Computed values

Crystal, Space group, System, Method, Remark, Result, measured
PtCoNi2, "R3m, no. 160", -, GGA-PBEsol, doubtful: it includes the strain energy of another functional's geometry, ΔE_f 0.06 eV atom⁻¹, -
BePb4SSe4, I4mm, at 1.5 GPa, rev-vdW-DF2, -, (V − V_0)/V_0 -3.492 %, -
HgZrNSb, "P3m1, no. 156", -, PET-MAD-S 1.6 (machine-learned potential), doubtful: it relaxed to a cell whose proportions differ from the given one's by over 8%; without LO-TO splitting, ω_max(Γ) 693 cm⁻¹, -
Pb2MoO5 (dilead molybdate), "C2/m, no. 12", uniaxial strain ∥ [010]: -1%, PET-OMat-S (machine-learned potential), -, mean atomic volume 18.3 Å³ per atom, unstrained Pb2MoO5 (C2/m): volume = 16.98 Å³/atom (diffraction)
Mo4Se5S3, "Cm, no. 8", -, r2SCAN+D3(BJ), -, computed band-gap energy 0.99 eV, -
tetragonal BaTiO3, P4mm, +1.6% biaxial strain in the (110) plane, LDA, -, total energy per atom referenced to zero strain 6.065 meV/atom; mean in-plane normal stress in the tension-positive convention 4.746 GPa, -
AgO4I, "I-42m, no. 121", under biaxial strain of +2.4% in the (001) plane, PBE+D3(BJ), doubtful, unit-cell edge length c 6.997 Å; mean nearest-neighbor separation 1.951 Å; distance from oxygen to the closest atom in its first coordination shell 1.842 Å; longest O–X distance (X = first-shell neighbor) 1.842 Å, -
SrCaO2, R-3m, at 2 GPa, GGA-PBE, without LO-TO splitting, ω_max(Γ) 446 cm⁻¹, -
CdHgTe2, R3m, -, GGA-PBE, -, mean atomic volume 37.0 Å³ per atom, -
IrPdSi2, "Pmc21, no. 26", -, r²SCAN, -, computed band-gap energy 0.00 eV, -
CoCr2O4, Fd-3m, -, rigid-ion Morse (force field), -, mean atomic volume 10.5 Å³ per atom, volume = 10.34 Å³/atom (diffraction)
CaCdAsBr, "P-6m2, no. 187", -, MACE-MPA-0 (machine-learned potential), -, mean atomic volume 31.2 Å³ per atom, -
Si2CGe, "R3m, no. 160", under biaxial strain of +0.5% in the (0001) plane, GFN1-xTB (tight binding), -, mean atomic volume 16.7 Å³ per atom, -
Cu2CdZnO4, P4/mmm, -, GGA-PBEsol, -, ΔE_f -0.75 eV atom⁻¹, -
YPtGa, "P-62m, no. 189", -, r²SCAN, -, DOS within ~0.2 eV of E_F 0.660 states/eV per atom, -
MgSc, Pm-3m, -, PET-OMAD-S (machine-learned potential), -, mean atomic volume 22.6 Å³ per atom, -
CsMnZn3F9, "P-6c2, no. 188", -, PBE+U, -, ΔE_f -2.73 eV atom⁻¹, -
Hg2AsBr, "P3m1, no. 156", -, GGA-PBE, -, ΔE_f -0.18 eV atom⁻¹, -
MgCNi3, Pm-3m, -, AM05, -, DOS within ~0.2 eV of E_F 0.883 states/eV per atom, -
FeSi-type ruthenium monosilicide, -, -, LDA, without LO-TO splitting, ω_max(Γ) 453 cm⁻¹, -
RuCoAl2, "I4/mmm, no. 139", uniaxial strain ∥ [100]: -1%, GGA-PBEsol, -, mean atomic volume 12.2 Å³ per atom, -
cubic GeTe, Fm-3m, -, r²SCAN, -, ν_VRH 0.162; longitudinal sound velocity v_l (polycrystalline) 4.253 km/s; polycrystalline shear wave velocity 2.700 km/s; θ_D^el 296.2 K, "GeTe (R3m): Poisson's ratio = 0.27 (resonant ultrasound spectroscopy at room temperature), transverse speed of sound = 1.8 km/s (polycrystal, resonant ultrasound spectroscopy); GeTe (rhombohedral, R3m): longitudinal speed of sound = 3.384 km/s (ceramic, 300 K, ultrasonic flaw detector); GeTe (trigonal, distorted NaCl, R3m): Debye temperature = 205 K (calorimetric, three-dimensional Debye fit, 50 K to room temperature)"
Ti2Ta3Nb3C4, P3m1, -0.5% uniaxial strain along [0001], SCAN, -, DOS within ~0.4 eV of E_F 0.515 states/eV per atom, -
WMoS3Se, "P3m1, no. 156", -, PBE+D3(BJ), without LO-TO splitting, ω_max(Γ) 461 cm⁻¹, -
BiInSb4Te9, -, "sheet, +0.8% biaxial strain in its plane", HSE06@PBE, doubtful, IP 5.16 eV, -
TaNb3O8, "Pmmm, no. 47", -, GGA-PBE, -, length of lattice vector a 2.915 Å; unit-cell edge length b 7.021 Å; unit-cell edge length c 7.026 Å; D_calc 6.785 g cm⁻³; mean nearest-neighbor separation 2.028 Å; distance from oxygen to the closest atom in its first coordination shell 2.011 Å, -
InGaSeTe, "P-6m2, no. 187", under biaxial strain of -0.5% in the (0001) plane, PBE+D3(BJ), -, total energy per atom referenced to zero strain 0.436 meV/atom; mean in-plane normal stress in the tension-positive convention -0.345 GPa, -
Ba2ZrTiO6, P4/mmm, -1% uniaxial strain along [001], HSE, -, computed minimum direct energy gap 3.829 eV, -
In2Ga3P5, "R3m, no. 160", -, GGA-PBE, doubtful: it includes the strain energy of another functional's geometry, ΔE_f -0.32 eV atom⁻¹, -
MnFe4Pt2Ni3, "P4mm, no. 99", -, r²SCAN, -, computed band-gap energy 0.00 eV, -
Na3NbO8, I-42m, +1% biaxial strain in the (001) plane, PW91, doubtful, hole effective mass m_h* harmonically averaged over directions 6.155 m₀, -
NbIn7, "Im-3m, no. 229", -, GGA-PBE, -, DOS within ~0.2 eV of E_F 0.858 states/eV per atom, -